First-principles data

r²SCAN predicts that Na2Ag2TiS4 in C222, orthorhombic has a lowest optical phonon at the zone centre (negative if imaginary) of -49.48 cm⁻¹, a mean electronic relative permittivity of 4.737 and a long-wavelength refractive index (mean over directions) of 2.176.
PET-OMat-S (machine-learned potential) gives Na2InGaTe4 in I-42m, tetragonal a volume of 37.5 Å³ per atom.
optB86b-vdW gives PdCuNiSn2 in P3m1, trigonal a volume of 17.4 Å³ per atom.
PBEsol predicts that Mg2GeO4 in Fddd has a bulk modulus of 118 GPa. As measured, Mg2GeO4 (Pnma) has a bulk modulus of 120 GPa (Brillouin spectroscopy).
MACE-MPA-0 (machine-learned potential) gives In4AlAs3Sb2 in R3m, rhombohedral (+1.5% biaxial strain in the (0001) plane, other dimensions held) (remark: without LO-TO splitting) a highest zone-center phonon frequency of 264 cm⁻¹.
r²SCAN predicts that Sb2O5 in Fdd2, orthorhombic (-1% biaxial strain in the (001) plane) has a lattice constant a of 8.935 Å, a lattice constant b of 18.07 Å, a lattice constant c of 4.981 Å, a density of 5.343 g/cm³, a mean distance to the nearest neighbour of 1.912 Å and a shortest distance from Sb to its first shell of neighbours of 1.903 Å. Measurements on unstrained Sb2O5 (C2/c) find a density of 6.7 g/cm³.
r²SCAN gives Ba3O2Se in P-3m1, trigonal (remark: without LO-TO splitting) a highest zone-center phonon frequency of 346 cm⁻¹.
PET-MAD-S 1.6 (machine-learned potential) predicts that InAl3PSb3 in R3m, rhombohedral (on the lattice of GaAl3PSb3) (remark: without LO-TO splitting) has a highest zone-center phonon frequency of 433 cm⁻¹.
PBEsol+DMFT predicts that ZrRu2Si in Fm-3m, cubic (-1% uniaxial strain along [001]) has a calculated band gap of 0.00 eV.
r²SCAN predicts that Mg2Pd3Sb in P-3m1, trigonal (-2.4% biaxial strain in the (0001) plane) has a calculated band gap of 0.00 eV.
PBEsol on HSE06 bands+SOC gives Al4P3Sb in Amm2, orthorhombic (+1% uniaxial strain along [100]) an electron mobility at 300 K (mean over directions) of 583.5 cm²/(V s), an electron mobility at 300 K (along the stress) of 464.9 cm²/(V s), an electron mobility at 300 K (across the stress, on average) of 642.8 cm²/(V s), a hole mobility at 300 K (mean over directions) of 317.9 cm²/(V s), a hole mobility at 300 K (along the stress) of 662.5 cm²/(V s) and a hole mobility at 300 K (across the stress, on average) of 145.7 cm²/(V s).
r²SCAN predicts that BaHfAs2O8 in C2/m, monoclinic (at 4 GPa) (remark: doubtful: two programs disagree under PBEsol) has a shortest distance from O to its first shell of neighbours of 1.654 Å.
SevenNet-0 (machine-learned potential) gives InB3N4 in P-43m (+2% biaxial strain in the (111) plane) an energy relative to the unstrained cell of 9.258 meV/atom and a mean in-plane stress, positive in tension of 8.929 GPa.
TM gives TaMo2Mn in Immm, orthorhombic a volume of 15.0 Å³ per atom.
HSE03 predicts that NiB in Cmcm, orthorhombic has a lowest optical phonon at the zone centre (negative if imaginary) of 201.6 cm⁻¹.
LDA gives TiTa2Cr in P4/mmm, tetragonal a lowest optical phonon at the zone centre (negative if imaginary) of 74.40 cm⁻¹.